DFT results

CsBaP in P4/nmm; hybrid DFT (HSE06); calculated electronic band gap: 1.6 eV
Ti4NbMo3Fe4 in P2/m; DFT (r2SCAN); calculated electronic band gap: 0.0 eV
Ba2BiTaO6 in C2/m, -4.5% uniaxial strain along [010], other dimensions held; hybrid DFT (HSE06); calculated electronic band gap: 3.2 eV; vs measured: Ba2BiTaO6 (R-3): band gap = 3.2 eV (film, 40 nm, optical absorption)
Ag2 Al1 S1 Sc1 Te3 in #1, keeping the Ag2AlGaSTe3 lattice; revTPSS; calculated electronic band gap: 1.5 eV